Calculations on monoclinic ordered SnS0.5Se1.5 in Pm ([001] axis strained uniaxially by +0.8%) with PBE+D3(BJ) (remark: doubtful: the k-points may have missed a band edge, or a crossing of bands) yield a computed smallest valence-to-conduction band gap at the same k-point of 0.803 eV.

Calculations on monoclinic ordered Mg0.5Zn0.5O in Cm (-0.5% isotropic strain within the (010) plane) with rigid-ion Morse (force field) yield an E_strain of 0.231 meV per atom and an average in-plane stress (tensile positive) of -0.619 GPa.

With rev-vdW-DF2, we obtain for orthorhombic AlBN2 in Pmm2 (at a pressure of 1.5 GPa) an electron effective mass of 0.45 mₑ.

Calculations on α-cristobalite GeO2 (-1.6% isotropic strain within the (001) plane) with HSE06 yield a computed smallest valence-to-conduction band gap at the same k-point of 4.972 eV. As measured, unstrained GeO2 (rutile, P42/mnm) has a band gap of 4.68 eV.

Calculations on orthorhombic MnN2Si in Pna21 (+1% biaxial strain parallel to (010), zero out-of-plane strain) with LAK yield a computed smallest valence-to-conduction band gap at the same k-point of 3.132 eV.

With PET-MAD-S 1.6 (machine-learned potential), we obtain for trigonal Al3As2Sb in P3m1 ([0001] axis strained uniaxially by -0.75%) a lowest q = 0 optical phonon frequency ν_opt (minus sign if imaginary) of 54.44 cm⁻¹.

With r2SCAN, we obtain for hexagonal C2N3Nb2W3 in P-6m2 (-2% isotropic strain within the (0001) plane) a DOS within ~0.2 eV of EF of 0.257 states/eV per atom and an average in-plane stress (tensile positive) of -16.79 GPa.

With LDA, we obtain for a sheet of AsGaSe2Te (remark: doubtful) a vacuum work function of 5.45 eV.

With GW (G0W0@PBEsol), we obtain for tetragonal CaF2 (calcium fluoride) in P42/mnm (+3.6% isotropic strain within the (001) plane) a computed band-gap energy of 10.23 eV. As measured, unstrained CaF2 (fluorite, Fm-3m) has a band gap of 12.0 eV.

With PBE, we obtain for orthorhombic ordered InTe0.75S0.25 in Cmmm (+1.6% biaxial strain parallel to (001), zero out-of-plane strain) (remark: doubtful: the gap is so narrow that the bands may be inverted) a hole effective mass mh* harmonically averaged over directions of 0.389 mₑ.

Calculations on Sn2CGe in R3m (+2% uniaxial strain along [1-100], other dimensions held) with PBEsol yield a DOS within ~0.2 eV of EF of 0.188 states/eV per atom, a Fermi velocity averaged over the Fermi surface of 4.363 10⁵ m/s, an E_strain of 2.700 meV per atom and an axial stress under uniaxial loading (tensile positive) of 2.200 GPa.

Calculations on hexagonal Sr2Ca2Co3F14 (strontium calcium cobalt fluoride) in P-62m with PBE+U yield a highest spin moment of any atom of 2.770 μB.

Calculations on monoclinic Cd3S3Se2Zn2 in Cm ([001] axis strained uniaxially by +0.75%) with PBEsol yield a computed band-gap energy of 0.94 eV.

Calculations on trigonal CaZn2Sb2 (calcium zinc antimonide) in P-3m1 (at a pressure of 2 GPa) with r2SCAN yield an average volume per atom of 24.6 Å³/atom. In experiments on CaZn2Sb2 (P-3m1) at ambient pressure, the volume is 25.50 Å³/atom (diffraction).

Calculations on trigonal GeSi2 in P3m1 ([0001] axis strained uniaxially by -1%) with GFN1-xTB (tight binding) yield an electron effective mass of 0.32 mₑ.

Calculations on TaNbW2 in F-43m with SevenNet-0 (machine-learned potential) yield a Voigt–Reuss–Hill shear modulus of 40.83 GPa, an E_VRH of 116.7 GPa, a single-crystal elastic constant C11 of 320.9 GPa, a single-crystal elastic constant C12 of 251.9 GPa, a single-crystal elastic constant C44 of 45.72 GPa and a Poisson's ratio (Voigt–Reuss–Hill average) of 0.429.

Calculations on galena (PbS) in Fm-3m with SevenNet-0 (machine-learned potential) yield an average volume per atom of 27.1 Å³/atom. In experiments on PbS (Fm-3m), the volume is 26.15 Å³/atom (diffraction).

Calculations on Ba2SrTi3O9 in Pmm2 with r2SCAN yield a computed band-gap energy of 2.17 eV.

With PBE, we obtain for monoclinic HfO2 in P21/c an E_f of -3.62 eV atom⁻¹. As measured, it has a formation enthalpy of -1144.7 kJ/mol (monoclinic, 298 K).

Calculations on an ultrathin sheet of PbSe (lead selenide) with LDA yield a lowest q = 0 optical phonon frequency ν_opt (minus sign if imaginary) of 37.70 cm⁻¹.

With PBE, we obtain for TiS in P4/nmm a DOS within ~0.2 eV of EF of 0.847 states/eV per atom, a Fermi velocity averaged over the Fermi surface of 2.533 10⁵ m/s, an isotropically averaged Drude plasma energy of 4.207 eV, an ωp (basal plane) of 5.044 eV, a ħω_p,c of 1.488 eV and a directionally averaged resistivity–mean free path product of 10.20 10⁻¹⁶ Ω m².

Calculations on monoclinic Hf2ZrSnO8 (hafnium zirconium tin oxide) in C2/m with PBEsol yield an electron effective mass of 1.25 mₑ.

With r2SCAN, we obtain for orthorhombic PtAgNiAl intermetallic in Pmmm an E_f of -0.39 eV atom⁻¹.

With PBE, we obtain for hexagonal C2HfSi in P63mc a computed band-gap energy of 1.04 eV.

With HSE06@PBE, we obtain for monoclinic ordered Sn0.75Si0.25O2 in C2/m a computed band-gap energy of 3.21 eV.

With GFN1-xTB (tight binding), we obtain for trigonal C4HfSi3 in P3m1 (at a pressure of 5 GPa) (remark: doubtful) an electron effective mass of 3.21 mₑ.

With PET-MAD-S 1.6 (machine-learned potential), we obtain for Hf2Zr2CN3 in R-3m a lowest q = 0 optical phonon frequency ν_opt (minus sign if imaginary) of 99.39 cm⁻¹.

Calculations on monoclinic NbNi3P2 (niobium nickel phosphide) in Pm with PBE yield an average volume per atom of 12.3 Å³/atom.

With r2SCAN, we obtain for cubic TiCo intermetallic in Pm-3m (+0.75% isotropic strain within the (001) plane) (remark: doubtful) a magnetic moment of 0.43 μB/atom.

With SevenNet-0 (machine-learned potential), we obtain for tetragonal NbCo2Pt intermetallic in P4/mmm a Voigt–Reuss–Hill shear modulus of 52.16 GPa, an E_VRH of 143.7 GPa, a single-crystal elastic constant C11 of 310.7 GPa, a single-crystal elastic constant C12 of 217.2 GPa, a single-crystal elastic constant C13 of 142.0 GPa and a single-crystal elastic constant C33 of 213.2 GPa.

With PBEsol, we obtain for hexagonal BNi6Si2 in P-62m (+1% isotropic strain within the (0001) plane) a DOS within ~0.2 eV of EF of 0.470 states/eV per atom.

With WC, we obtain for LaTaO4 in P-4m2 (remark: doubtful: it includes the strain energy of another functional's geometry) an E_f of -3.07 eV atom⁻¹.